First-principles data

[r2SCAN] In₂ScAl₂N₅ (R3m): density = 4.999 g/cm3, average nearest-neighbour interatomic distance = 1.979 Å, lattice parameter a = 3.336 Å, unit cell dimension c = 41.22 Å, mean Sc-site bond distance (CN = 4) = 2.075 Å
[PET-OMat-S (machine-learned potential)] silicon carbide (C2/m): V/N = 11 Å³/atom [observed: SiC (R3m): volume 10.33 Å³/atom (diffraction)]
[rev-vdW-DF2] TiNb₂AlC₂ (P6₃/mmc): DOS within ~0.4 eV of EF = 0.308 states/eV per atom
[r2SCAN] PdAu (C2/m) (remark: without LO-TO splitting): highest-frequency Γ mode without LO–TO splitting = 189 1/cm
[HSE06+D3(BJ)] antimony nitride (C2/m): V/N = 29 Å³/atom
[PBEsol+SOC] Na₄RaP₂ (R-3m): CBM effective mass = 0.09 m_e
[r2SCAN+D3(BJ)-ATM] K₂HfCl₂I₄ (C2/m): mean high-frequency relative permittivity = 3.624, isotropically averaged refractive index n(λ → ∞) = 1.904
[MACE-MPA-0+D3(BJ) (machine-learned potential)] MgCd₂Zn₂O₅ (Imm2): bulk modulus = 114 GPa
[rVV10] NbMoSeTe₃ (P3m1), (0001) in-plane biaxial strain of -1.5% (remark: without LO-TO splitting): highest-frequency Γ mode without LO–TO splitting = 270 1/cm
[AM05] Ca₄ZnCuO₆ (C2/m) (remark: doubtful: it includes the strain energy of another functional's geometry): ΔHf = -2.3 eV per atom
[PBEsol] Sc₃GeS₂ (P-3m1): calculated bandgap = 0.0 eV
[PBEsol] Ti₄SiC₂Sb (P-6m2): intrinsic resistivity at 300 K = 17 μΩ cm
[r2SCAN+rVV10] PdCu3 (P63/mmc): V/N = 12 Å³/atom [observed: PdCu3 (P4/mmm): volume 12.50 Å³/atom (diffraction)]
[SOGGA] TaVIr₆Al₄ (I4/mmm): V/N = 14 Å³/atom
[PBEsol] ZrNi₄Ga (F-43m) (remark: without LO-TO splitting): highest-frequency Γ mode without LO–TO splitting = 391 1/cm
[rVV10] HfSSe (P3m1), (0001) in-plane biaxial strain of -2%: E_strain = 9.201 meV atom⁻¹, average in-plane normal stress (+ tensile, − compressive) = -3.122 GPa
[PBEsol] Y₂AgAuTe (P-6m2), at 1.5 GPa: V/N = 25 Å³/atom
[PBEsol] Al₂GeS (I-42d): calculated Eg^dir = 1.430 eV
[HSE06] MgCdHgSe3 (Cm): calculated bandgap = 1.5 eV
[mBJ] CaSbAsO₆ (P312): calculated bandgap = 5.2 eV
[PBEsol] PdPtTe₂ (Pmmm): DOS within ~0.2 eV of EF = 0.167 states/eV per atom, mean carrier speed at the Fermi energy = 5.365 10⁵ m/s, G_Hill = 11.38 GPa, polycrystalline Young's modulus (Hill) = 32.62 GPa, Hill-averaged Poisson ratio = 0.433, speed of sound (longitudinal, polycrystalline) = 3.308 km/s
[r2SCAN+rVV10] ordered Zr₀.₂₅Ti₀.₇₅Cu (P4mm), in the ZrTi₃Au₄ lattice: DOS within ~0.2 eV of EF = 0.656 states/eV per atom
[EAM (force field)] Au₃Cu (Pm-3m), -3% [111] uniaxial strain: V/N = 15 Å³/atom [observed: unstrained Au3Cu (Pm-3m): volume 17.07 Å³/atom (diffraction)]
[PBEsol] orthorhombic zinc silicon nitride (Pna2₁), under biaxial strain of +1% in the (001) plane, other dimensions fixed: E_strain = 3.192 meV atom⁻¹, average in-plane normal stress (+ tensile, − compressive) = 4.880 GPa
[PBEsol] IrIn₂ (C2/m), (001) in-plane biaxial strain of +4.5%: calculated bandgap = 0.0 eV
[PBEsol] NbRu2Al (Fm-3m), -1.6% uniaxial strain along [001]: DOS within ~0.2 eV of EF = 0.083 states/eV per atom, E_strain = 4.048 meV atom⁻¹, uniaxial stress σ (positive in tension) = -5.713 GPa
[r2SCAN] CdHgZn₄S₂Te₄ (C222): ΔHf = -0.6 eV per atom
[MACE-MPA-0 (machine-learned potential)] Ga₃ScO₆ (R-3): G_Hill = 52.17 GPa, polycrystalline Young's modulus (Hill) = 142.1 GPa, elastic tensor component C11 = 244.4 GPa, elastic tensor component C12 = 142.5 GPa, elastic tensor component C13 = 138.6 GPa, elastic tensor component C33 = 216.6 GPa
[mBEEF] Ta₅Fe (P4/mmm), (100) in-plane biaxial strain of -1.2%: DOS within ~0.2 eV of EF = 0.907 states/eV per atom, spin polarization ratio near the Fermi energy = 7.22 %, highest spin moment of any atom = 1.602 Bohr magnetons
[MACE-MPA-0 (machine-learned potential)] TiV₃Rh₂Pt₂ (Fmmm): polycrystalline shear wave velocity = 2.847 km/s, Debye temperature from elastic constants = 390.2 K
[HSE06] BaCaAuAs (F-43m), in the BaCaAuSb lattice: calculated bandgap = 0.9 eV
[r2SCAN] Ge4SSeTe2 (R3m): V/N = 28 Å³/atom